{"formula": "DyTiSbO6", "sg": "#149", "xc": "DFT-HSE06", "remark": "4f levels left out", "theoretical smallest direct gap [eV]": 4.77, "theoretical band-gap energy (incl. SOC) [eV]": 4.63}
{"formula": "Ca9Pb3O2", "sg": "#164", "xc": "DFT-HSE06", "theoretical smallest direct gap [eV]": 0.67}
{"formula": "BaTeO4", "sg": "Pbcn", "xc": "DFT-HSE06", "theoretical smallest direct gap [eV]": 4.27}
{"formula": "Cu2CdSiTe2S2", "sg": "#42", "xc": "DFT-HSE06", "theoretical smallest direct gap [eV]": 1.25}
{"formula": "FeRh2Se4", "sg": "#12", "xc": "DFT-HSE06", "theoretical smallest direct gap [eV]": 0.80}
{"formula": "La3AlTe6", "sg": "Cmc21", "xc": "DFT-HSE06", "theoretical smallest direct gap [eV]": 1.87}
{"formula": "SrP6N12H4", "sg": "#64", "xc": "DFT-HSE06", "theoretical smallest direct gap [eV]": 6.20}
{"formula": "Bi2SnTe4", "sg": "#166", "xc": "DFT-HSE06", "theoretical smallest direct gap [eV]": 0.66}
{"formula": "RuAsTe", "sg": "#14", "xc": "DFT-HSE06", "theoretical smallest direct gap [eV]": 1.86, "theoretical band-gap energy (incl. SOC) [eV]": 1.62}
{"formula": "NaGaO2", "sg": "Pna21", "xc": "DFT-HSE06", "theoretical smallest direct gap [eV]": 4.64, "theoretical band-gap energy (incl. SOC) [eV]": 4.63}
{"formula": "NaNb3O6", "sg": "Immm", "xc": "DFT-HSE06", "theoretical smallest direct gap [eV]": 0.93, "theoretical band-gap energy (incl. SOC) [eV]": 0.29, "volumetric mass density [g/cm^3]": 5.58, "energy relative to competing phases [meV per atom]": -29}
{"formula": "ScAlN2", "sg": "Pmc21", "xc": "DFT-HSE06", "theoretical smallest direct gap [eV]": 4.30, "volumetric mass density [g/cm^3]": 3.43, "energy relative to competing phases [meV per atom]": 195}
{"formula": "Sr3Ir2O9", "sg": "#167", "xc": "DFT-HSE06", "theoretical smallest direct gap [eV]": 2.24, "theoretical band-gap energy (incl. SOC) [eV]": 1.96}
{"formula": "HgZn3Te4", "sg": "Pmn21", "xc": "DFT-HSE06", "theoretical smallest direct gap [eV]": 1.57}
{"formula": "CaGe2O5", "sg": "P-1", "xc": "DFT-HSE06", "theoretical smallest direct gap [eV]": 4.74, "theoretical band-gap energy (incl. SOC) [eV]": 4.71}
{"formula": "TiGeO4", "sg": "#65", "xc": "DFT-HSE06", "theoretical smallest direct gap [eV]": 2.97, "volumetric mass density [g/cm^3]": 5.20, "energy relative to competing phases [meV per atom]": 24}
{"formula": "TiSe3", "sg": "#11", "xc": "DFT-HSE06", "theoretical smallest direct gap [eV]": 0.71}
{"formula": "ordered Sr0.5Ca0.5Ga2O4", "sg": "#44", "xc": "DFT-HSE06", "theoretical smallest direct gap [eV]": 4.76}
{"formula": "Cu2In2SiS6", "sg": "#5", "xc": "DFT-HSE06", "theoretical smallest direct gap [eV]": 2.08}
{"formula": "CsSbF6", "sg": "#148", "xc": "DFT-HSE06", "theoretical smallest direct gap [eV]": 7.53, "theoretical band-gap energy (incl. SOC) [eV]": 7.43}
{"formula": "AcGaO3", "sg": "#221", "xc": "DFT-HSE06", "theoretical smallest direct gap [eV]": 5.13, "theoretical band-gap energy (incl. SOC) [eV]": 4.97, "volumetric mass density [g/cm^3]": 9.40, "energy relative to competing phases [meV per atom]": -5}
{"formula": "BiNb2O6F", "sg": "#74", "xc": "DFT-HSE06", "theoretical smallest direct gap [eV]": 3.58}
{"formula": "LaZrO2N", "sg": "#62", "xc": "DFT-HSE06", "theoretical smallest direct gap [eV]": 2.84, "measured": "band gap = 2.8 eV"}
{"formula": "TlBSe3", "sg": "Cc", "xc": "DFT-HSE06", "theoretical smallest direct gap [eV]": 2.13, "theoretical band-gap energy (incl. SOC) [eV]": 1.47}